First-principles data

crystal; space group; theory; average volume per atom [Å3/atom]; experiment
CuNi3O4; P4/nmm; PBE+U; 9.6; -
orthorhombic Mn₂NiTe; Cmme; r2SCAN meta-GGA; 20.4; -
tetragonal LiMnO₂; -; r2SCAN+U; 9.2; volume = 9.22 Å³/atom (diffraction)
Cs3Co5Fe2Se10; I-4m2; r2SCAN meta-GGA; 25.8; -
Mn7NiSn; P3m1; r2SCAN meta-GGA; 15.0; -
tetragonal LaMnSbO; P4/nmm; DFT (PBE); 21.3; -
ZnTh(BO3)2; I-42d; r2SCAN meta-GGA; 11.5; -
rhombohedral Co₅Si₂; R3̄m; DFT (PBE); 10.8; -